Simulation summary

LaZn₅ [P6/mmm] by PET-OMat-S (machine-learned potential) => cell volume per atom 18 Å3/atom [observed: volume = 18.36 Å³/atom (296 K, diffraction)]
B₆N₅Sb [R32] by rev-vdW-DF2 => cell volume per atom 11 Å3/atom
B2 NiGa by PBEsol => cell volume per atom 12 Å3/atom [observed: volume = 12.09 Å³/atom (diffraction)]
Hg₂AsCl [R3m] by PET-MAD-S 1.6 (machine-learned potential) => cell volume per atom 30 Å3/atom